trigonal Cl3 K2 Na1 (space group P-3m1), -1.2% (0001) biaxial strain / DFT-PBE / computed band gap: 5.0 eV
monoclinic TiBr4 (titanium tetrabromide) (space group C2/c), +1.2% (001) biaxial strain / PET-MAD-S 1.6+D3(BJ) (machine-learned potential) / strain energy: 0.573 meV per atom / mean in-plane stress (negative in compression): 0.244 GPa
monoclinic Pd1 Se1 Te1 (space group P21/c), +1.6% axial strain along [001] at fixed cross-section / SevenNet-0 (machine-learned potential) (remark: doubtful: this method may have relaxed the cell to another structure than the given one) / strain energy: 1.478 meV per atom / uniaxial normal stress (compression negative): 1.289 GPa
monoclinic ordered Sc0.25Ga0.25Al0.5N (space group Cm), -4.5% strain applied along the [010] axis / DFT (r2SCAN) / conduction-band effective mass: 0.31 mₑ
tetragonal Ba2 I1 Sb1 (space group P4/mmm), +1.6% (001) biaxial strain / PET-OMAD-S (machine-learned potential) / strain energy: 4.298 meV per atom / mean in-plane stress (negative in compression): 0.980 GPa
monoclinic ordered Sc0.5Ga0.5N (space group C2/m), +2% (001) biaxial strain / DFT-PBE / average volume per atom: 11 Å^3/atom
HfMoCN (space group P3m1) / SevenNet-l3i5 (machine-learned potential) (remark: without LO-TO splitting) / top zone-centre optical mode: 758 1/cm
orthorhombic ordered Sr0.5Ca0.5CO3 (space group Pmc21), +1.5% (001) biaxial strain / DFT-PBE / computed band gap: 4.8 eV
AlWN2 (space group Imm2) / DFT-PBE / near-Fermi-level density of states (DOS, window half-width ≈ 0.2 eV): 0.320 states/eV per atom / ⟨v_F⟩: 3.846 10⁵ m/s
monoclinic ScTaO4 (scandium tantalate) (space group P21/c), -3.6% (001) biaxial strain / hybrid DFT (HSE06) / computed direct band gap: 5.565 eV
trigonal Ge1 Pb2 Se3 (space group P3m1) / DFT-PBE / average volume per atom: 28 Å^3/atom
ZnSnN2 (space group P-6m2) / DFT (LDA) (remark: doubtful: it includes the strain energy of another functional's geometry) / ΔH_f: 0.5 eV per atom
tetragonal Al1 Cu2 Ir1 (space group P4/mmm) / DFT (LDA) / near-Fermi-level density of states (DOS, window half-width ≈ 0.2 eV): 0.554 states/eV per atom / ⟨v_F⟩: 4.216 10⁵ m/s
orthorhombic Au1 In1 Mg2 (space group Pmm2), -1% (010) biaxial strain / DFT-PBE / lattice parameter a: 3.427 Å / cell length b: 4.545 Å / lattice constant c: 5.358 Å / ρ: 7.172 g/cc / average nearest-neighbor distance: 2.922 Å / smallest first-neighbour distance of indium: 2.983 Å
chalcopyrite CuInSe2 (space group I-42d) / HSEsol / computed direct band gap: 0.666 eV; vs experimental value: band gap = 1.04 eV (chalcopyrite, 300 K)
rock-salt niobium(IV) carbide (space group Fm-3m) / DFT-PBE / near-Fermi-level density of states (DOS, window half-width ≈ 0.2 eV): 0.371 states/eV per atom / ⟨v_F⟩: 8.023 10⁵ m/s / G_H: 207.3 GPa / polycrystalline Young's modulus (Hill): 505.9 GPa / C11: 660.3 GPa / C12: 121.9 GPa; vs experimental value: shear modulus = 188 GPa (B1, 300 K), Young's modulus = 580 GPa, C11 = 620 GPa (rock salt, single crystal), C12 = 200 GPa (rock salt, single crystal)
monoclinic ordered W0.25Mo0.75S2 (space group Cm), +0.5% strain applied along the [001] axis / GFN1-xTB (tight binding) (remark: doubtful: it relaxed to a cell whose proportions differ from the given one's by over 8%) / average volume per atom: 17 Å^3/atom
monoclinic N2 Sc1 Y1 (space group Cm) / LAK (remark: doubtful: it includes the strain energy of another functional's geometry) / E − E(C2/m ordering): -4.155 meV per atom
hexagonal BN (boron nitride) (space group P-6m2), +1% (0001) biaxial strain / hybrid DFT (HSE06) / computed direct band gap: 5.755 eV; vs experimental value: BN (hexagonal layered, P63/mmc): smallest direct gap = 6.36 eV (film, 300 K, photocurrent excitation spectroscopy)
orthorhombic O8 Pb5 Zn3 (space group Imm2) / DFT-PBEsol / ΔH_f: -1.1 eV per atom
ilmenite-type sodium bismuthate(V), under +3.6% shear between [11-20] and [1-100] / DFT-PBEsol / average nearest-neighbor distance: 2.154 Å / smallest first-neighbour distance of bismuth: 2.101 Å / largest Bi–ligand distance in the first coordination shell: 2.171 Å
orthorhombic Cd3 Mn1 S4 (space group Pmm2) / hybrid DFT (HSE06) / computed band gap: 2.3 eV
monoclinic Mg1 Mn1 O1 S1 (space group Cm), +2.4% strain applied along the [100] axis / DFT-PBE / lattice parameter a: 6.217 Å / cell length b: 3.234 Å / lattice constant c: 6.219 Å / ρ: 3.732 g/cc / average nearest-neighbor distance: 2.234 Å / smallest first-neighbour distance of manganese: 2.285 Å
rhombohedral aluminium carbide / GW (G₀W₀@PBE) / computed direct band gap: 2.830 eV